DFT results

crystal & space group & system & experiment & functional & calculated band gap [eV] \\
\hline
monoclinic potassium hydroxide & P2$_{1}$/c, No. 14 & - & - & vdW-DF3-opt2 & 3.9 \\
rutile germanium dioxide & P4$_{2}$/mnm, No. 136 & - & band gap = 4.68 eV (rutile, 10 K, optical absorption) & HSE06+D3 & 4.0 \\
wolframite-type magnesium tungstate & P2/c, No. 13 & structure from r2SCAN relaxation & band gap = 4.06 eV (wolframite, monoclinic) & G0W0 from r2SCAN & 5.4 \\
PbFCl-type lanthanum oxychloride & - & - & - & HSE & 5.8 \\
CsCl-type cesium bromide & - & after r2SCAN+rVV10 structural relaxation & band gap = 7.3 eV (CsCl type, mostly low-temperature values) & G0W0 from r2SCAN, plus r2SCAN's shift by spin-orbit coupling & 7.2 \\
beta-UO3 & P21 & - & band gap = 2.17 eV (experimental value quoted from Idriss) & B3LYP & 3.5 \\
KBaB5O9 & P21/c & on the r2SCAN structure & - & G0W0 from PBE & 8.0 \\
spinel cadmium ferrite & - & - & band gap = 2.3 eV & r2SCAN+U & 2.4 \\